DFT results

Formula & Symmetry & Case & Functional & Volume per atom [Å³/atom] & experimental value \\
\hline
MoAlN2 & P4/mmm & - & DFT (PBEsol) & 9.4 & - \\
KScZr2O6 & I-42m & - & MACE-MPA-0 (machine-learned potential) & 13.3 & - \\
SnS2 & I-42d & - & DFT (PBEsol) & 27.5 & - \\
Pb3Ti2O7 & I4/mmm & - & MACE-MPA-0 (machine-learned potential) & 13.7 & - \\
6H-SiC & P63mc & +2% biaxial strain in the (0001) plane & PET-OMat-S+D3(BJ) (machine-learned potential) & 10.6 & unstrained SiC (6-layer polytype, P63mc): volume 10.36 Å³/atom (diffraction) \\
rutile GeO2 & - & +2% uniaxial strain along [100] & PBEsol+D3(BJ) & 9.4 & unstrained GeO2 (P42/mnm): volume 9.22 Å³/atom (diffraction) \\
omega-phase Nb & - & - & DFT (PBE) & 18.4 & Nb (Im-3m): volume 18.07 Å³/atom (diffraction) \\
cubic Sb2O3 & - & - & MACE-MPA-0+D3(BJ) (machine-learned potential) & 17.6 & volume 17.10 Å³/atom (diffraction) \\
Ga2Al3As4Bi & R3m & - & DFT (PBE) & 25.4 & - \\
SrPb3 & Pm-3m & - & MACE-MPA-0 (machine-learned potential) & 32.1 & SrPb3 (P4/mmm): volume 30.84 Å³/atom (diffraction) \\
PbSiS4 & I-4 & at 6 GPa & rev-vdW-DF2 & 21.7 & - \\
MgZnO2 & P3m1 & - & SevenNet-l3i5+D3(BJ) (machine-learned potential) & 12.0 & - \\